Q: What does RPBE give for NiAs-type magnesium telluride (compare: structure)?
A: The V0 (RPBE) is 27.52 Å^3/atom and the E_form (GGA-RPBE) is -0.814 eV atom⁻¹.
Measurements on MgTe (P63mc) find a volume of 33.00 Å³/atom (diffraction). Measurements on MgTe (wurtzite (B4), P63mc) find a formation enthalpy of -208 kJ/mol (298 K).

Q: What does RPBE give for SrCaTiO4 [P4/nmm] (compare: mixture)?
A: The V0 (RPBE) is 13.68 Å^3/atom and the E_form (GGA-RPBE) is -2.862 eV atom⁻¹.

Q: What does RPBE give for Hf2W3Tc2Zn [P4/mmm] (compare: mixture)?
A: The V0 (RPBE) is 17.03 Å^3/atom and the E_form (GGA-RPBE) is -0.172 eV atom⁻¹.

Q: What does RPBE give for Ba3NiPd5 [P-3m1] (compare: mixture)?
A: The V0 (RPBE) is 22.30 Å^3/atom and the E_form (GGA-RPBE) is -0.462 eV atom⁻¹.

Task: estimate the RPBE result for Li4CoFeS4 [P1] (compare: mixture).
Answer: V0 (RPBE) 16.92 Å^3/atom, E_form (GGA-RPBE) -0.804 eV atom⁻¹ and RPBE max. site moment 2.86 μB

Task: estimate the RPBE result for Ge2SiO6 [P42/mnm] (compare: mixture).
Answer: V0 (RPBE) 9.37 Å^3/atom and E_form (GGA-RPBE) -1.691 eV atom⁻¹

Task: estimate the RPBE result for marshite (copper(I) iodide) (compare: mixture).
Answer: V0 (RPBE) 29.73 Å^3/atom and E_form (GGA-RPBE) -0.128 eV atom⁻¹
Measurements on it find a volume of 29.08 Å³/atom (diffraction) and a formation enthalpy of -67.8 kJ/mol (298.15 K).

Q: What does RPBE give for HfCo2Bi [Fm-3m] (compare: mixture)?
A: The V0 (RPBE) is 16.95 Å^3/atom, the E_form (GGA-RPBE) is 0.058 eV atom⁻¹ and the RPBE max. site moment is 1.06 μB.

Q: What does RPBE give for Y2BiSe [P63/mmc] (compare: mixture)?
A: The V0 (RPBE) is 28.74 Å^3/atom and the E_form (GGA-RPBE) is -1.261 eV atom⁻¹.

Q: What does RPBE give for MnNi2 [I4/mmm] (compare: mixture)?
A: The V0 (RPBE) is 11.77 Å^3/atom, the E_form (GGA-RPBE) is -0.111 eV atom⁻¹ and the RPBE max. site moment is 3.14 μB.

Q: What does RPBE give for Ba2NiThO6 [Fm-3m] (compare: mixture)?
A: The V0 (RPBE) is 15.13 Å^3/atom and the E_form (GGA-RPBE) is -2.270 eV atom⁻¹.

Q: What does RPBE give for TiRu3O6 [R3] (compare: mixture)?
A: The V0 (RPBE) is 10.84 Å^3/atom and the E_form (GGA-RPBE) is -1.141 eV atom⁻¹.

Q: What does RPBE give for Ta30Ir7Cu3 [Pmmm] (compare: mixture)?
A: The V0 (RPBE) is 17.41 Å^3/atom and the E_form (GGA-RPBE) is -0.305 eV atom⁻¹.

Task: estimate the RPBE result for CoPd3Ge2 [P-62m] (compare: mixture).
Answer: V0 (RPBE) 15.06 Å^3/atom, E_form (GGA-RPBE) -0.353 eV atom⁻¹ and RPBE max. site moment 1.04 μB

Q: What does RPBE give for Fe(SCN)2 [C2/m] (compare: mixture)?
A: The V0 (RPBE) is 19.34 Å^3/atom and the E_form (GGA-RPBE) is 0.241 eV atom⁻¹.

Q: What does RPBE give for ScCr2Zn [P4/nmm] (compare: mixture)?
A: The V0 (RPBE) is 15.96 Å^3/atom, the E_form (GGA-RPBE) is -0.051 eV atom⁻¹ and the RPBE max. site moment is 2.32 μB.